AlAuSb₄O₁₂ [P2/m], -0.8% biaxial strain in the (010) plane
functional: PET-MAD-S 1.6 (machine-learned potential)
energy relative to the unstrained cell: 0.930 meV/atom
mean in-plane stress, positive in tension: -1.504 GPa

HfN [P6₃mc]
functional: DFT-LDA
density of states within about 0.2 eV of the Fermi level: 0.633 states/eV per atom
mean Fermi velocity: 4.289 10⁵ m/s
energy relative to the rocksalt structure: 569.9 meV/atom

anatase-type ZrO2 [I41/amd]
functional: GGA-PBEsol
remark: without LO-TO splitting
highest zone-center phonon frequency: 616 cm⁻¹
experiment: ZrO2 (monoclinic, P21/c): highest zone-centre phonon 757 cm⁻¹ (highest Raman-active mode, Raman spectroscopy)

SnIn₃Au₂ [R-3m], R-3m order with 25% unlike pairs
functional: PET-OMAD-S (machine-learned potential)
volume: 24 Å³ per atom

AlScBiLaO₆ [P4₂/m]
functional: GGA-PBEsol
formation energy: -2.9 eV per atom

gray selenium (Se)
functional: PBE+D3(BJ)
lowest optical phonon at the zone centre (negative if imaginary): 125.2 cm⁻¹

ordered In₀.₅Al₀.₅Bi [Pmmm]
functional: GGA-PBE
longest distance from In to its first shell of neighbours: 3.388 Å

ε-FeSi [P2₁3], +1% biaxial strain in the (111) plane
functional: HSE
remark: doubtful: the k-points may have missed a band edge, or a crossing of bands
calculated band gap: 1.4 eV
experiment: unstrained FeSi (P213): band gap 0.06 eV (electrical transport)

RhCo [P4/mmm], at 12 GPa
functional: GGA-PBE
change in volume: -4.655 %

MnPt3 [P4/mmm], on the lattice of MnZn3
functional: vdW-DF2
density of states within about 0.4 eV of the Fermi level: 0.859 states/eV per atom
largest spin moment on one atom: 3.712 μB
experiment: unstrained MnPt3 (Cu3Au type, Pm-3m): ordered moment 3.64 μB (for Mn, ordered state)

SnMgN₂ [R3m]
functional: PET-OMAD-S (machine-learned potential)
volume: 14 Å³ per atom

SrAl2HfO6 [P4/mmm], at 6 GPa
functional: PET-OMAD-S (machine-learned potential)
lowest optical phonon at the zone centre (negative if imaginary): -216.7 cm⁻¹